{"compound": "rock-salt YS", "space_group": "Fm-3m", "experiment": "shear modulus = 48.88 GPa (NaCl type, polycrystal), Young's modulus = 125.5 GPa (single crystal, isotropic average of ultrasonic single-crystal elastic constants), C11 = 250 GPa, C12 = 20 GPa, C44 = 30 GPa", "method": "PET-OMAD-S (machine-learned potential)", "shear modulus (Hill average) [GPa]": 40.73, "Young's modulus (Hill average) [GPa]": 107.1, "elastic constant C11 [GPa]": 244.8, "elastic constant C12 [GPa]": 21.95, "elastic constant C44 [GPa]": 17.50, "highest zone-centre vibration of the computed cell [cm⁻¹]": 301.4}
{"compound": "cubic ordered Sn₀.₂₅Si₀.₇₅C", "space_group": "#215", "method": "PET-OMAD-S (machine-learned potential)", "volume [Å³ per atom]": 12}